Computed values

BaGeInZn<sub>2</sub> (No. 44) / SevenNet-l3i5 (machine-learned potential) / Voigt–Reuss–Hill shear modulus: 10.25 GPa / Hill-averaged Young's modulus: 28.24 GPa / Poisson's ratio from the Hill-averaged bulk and shear moduli: 0.377 / aggregate compressional wave velocity V<sub>P</sub>: 2.887 km s⁻¹ / polycrystalline transverse sound velocity: 1.283 km s⁻¹ / Θ<sub>D</sub> (elastic): 148.8 K
Ag<sub>2</sub>Al<sub>3</sub>Cu<sub>3</sub> (No. 155), with the lattice vectors of Ag<sub>2</sub>Zn<sub>3</sub>Al<sub>3</sub> / PBEsol / N(E) within ~0.2 eV of E<sub>F</sub>: 0.323 states/eV per atom
Al<sub>3</sub>Ru<sub>2</sub> (No. 164) / PBEsol+DMFT / largest lasting magnetic moment of any d shell in the paramagnetic regime: 0.066 Bohr magnetons / max. d-shell μ<sub>inst</sub>: 1.383 Bohr magnetons / m*/m<sub>band</sub>: 1.126
SrHfNiAs2 (I-4m2), on the lattice of SrTiNiAs2 / LDA / N(E) within ~0.2 eV of E<sub>F</sub>: 0.123 states/eV per atom
C<sub>2</sub>GeSi<sub>2</sub>Sn<sub>5</sub> (No. 8) / PET-MAD-S 1.6 (machine-learned potential) / K<sub>0</sub>: 76 GPa
manganese hexafluorotitanate (No. 225), -1% uniaxial strain parallel to [111] / r2SCAN / highest spin moment of any atom: 4.402 Bohr magnetons / energy difference ΔE with respect to the unstrained lattice: 0.200 meV/atom / uniaxial stress σ (positive in tension): -0.408 GPa
Bi<sub>2</sub>Mn<sub>2</sub>Sr (No. 139), at a pressure of 0.5 GPa / SevenNet-l3i5 (machine-learned potential) (remark: doubtful: it relaxed to a cell whose proportions differ from the given one's by over 8%) / volume per atom: 27 Å^3/atom
AlO<sub>4</sub>W (No. 65) / r2SCAN / volume per atom: 10 Å^3/atom; vs expt.: AlO4W (C2/m): volume = 9.78 Å³/atom (diffraction)
zinc tin nitride (No. 160) / PBEsol (remark: without LO-TO splitting) / maximum zone-center phonon frequency (no LO-TO splitting): 624 1/cm
hexagonal lanthanum oxide (No. 164) / LDA / calculated bandgap energy: 3.7 eV; vs expt.: band gap = 6.0 eV (indirect, approximate)
SiV<sub>5</sub> (No. 166), with the lattice vectors of Ti<sub>5</sub>Si / PBEsol (remark: doubtful: a control may not isolate what it is meant to, or may not be quite as described) / wavenumber of the lowest-lying optical phonon at the Brillouin zone centre (negative if imaginary): 104.6 1/cm
GeLi<sub>2</sub>RaSe<sub>4</sub> (No. 121) / r2SCAN / wavenumber of the lowest-lying optical phonon at the Brillouin zone centre (negative if imaginary): 55.82 1/cm
Ga<sub>2</sub>LaMn<sub>2</sub> (No. 139) / LDA (remark: not the ground state) / calculated bandgap energy: 0.0 eV
In<sub>2</sub>Ir<sub>3</sub>MgRu<sub>3</sub>Sn<sub>3</sub> (No. 44) / PBEsol / K<sub>0</sub>: 194 GPa
K2Y2Se3S (Cm) / PBEsol (remark: doubtful: it relaxed to a cell whose proportions differ from the given one's by over 8%) / volume per atom: 28 Å^3/atom
Rb2ScInBr6 (R-3) / mTASK (remark: doubtful) / hole eff. mass (directional harmonic avg.): 0.943 m₀